Computed values

Mg4ZrTi3O12 [P-1]; TPSSh; calculated bandgap energy: 3.36 eV
Ni₂YbSi₂ [I4/mmm]; r2SCAN+SOC; calculated bandgap energy: 0.00 eV
Bi₂RhY [P4/nmm], (100) surface plane, film 9.0 angstroms in thickness; BEEF-vdW; calculated bandgap energy: 0.00 eV
PtRu₃GeSi₃, slab cut parallel to the (110) plane, with a thickness of about 11 Å; HSE06; calculated bandgap energy: 0.00 eV
ordered Ta₀.₆Nb₀.₄C [Immm]; r2SCAN+rVV10; calculated bandgap energy: 0.00 eV
ZnFe₄Hf₅ [P4/mmm], (101) surface plane, film 12.2 angstroms in thickness; HSE06; calculated bandgap energy: 0.00 eV
L10 RhV, (110) surface plane, film 21.0 angstroms in thickness; BEEF-vdW; calculated bandgap energy: 0.00 eV
BiSc₂Te [R-3m]; LDA; calculated bandgap energy: 0.00 eV
CuLuSi [P6₃/mmc], (11-20) surface plane, film 6.1 angstroms in thickness; PBEsol; calculated bandgap energy: 0.00 eV
Sc₆GeS₅ [C2/m]; LDA; calculated bandgap energy: 0.00 eV
In₃CuRh₂La₃ [P-62m], (10-10) surface plane, film 19.5 angstroms in thickness; r2SCAN+SOC; calculated bandgap energy: 0.00 eV
silver indium disulfide [Pna2₁]; HSEsol; calculated bandgap energy: 1.56 eV [observed: band gap 1.98 eV (300 K, polarized electroreflectance)]
Mo₅W₄Nb [P4/mmm], (101) surface plane, film 9.3 angstroms in thickness; HSEsol; calculated bandgap energy: 0.00 eV
SnZrSe₄ [Imm2], 2D sheet, 1-layer slab; rVV10; calculated bandgap energy: 0.73 eV
La2Ni4AgSb3 [P-4m2]; PBEsol; calculated bandgap energy: 0.00 eV
Al₂Ga₃PAs₄ [Cm], (010) surface plane, film 8.0 angstroms in thickness; HISS+SOC; calculated bandgap energy: 2.01 eV